First-principles data

TaNbCr4Mo2 (No. 115) by r²SCAN => atomic volume 14.0 Å³ per atom
Co2NiAl4 (No. 166) by GGA-PBEsol => atomic volume 12.7 Å³ per atom
TiAl2 (No. 141), (001) biaxial strain, ε = +1.5% by PET-OMAD-S (machine-learned potential) => atomic volume 15.9 Å³ per atom; vs lab value: unstrained TiAl2 (Cmmm): volume 16.09 Å³/atom (diffraction)
Fe5Ga (No. 123) by optPBE-vdW => atomic volume 12.1 Å³ per atom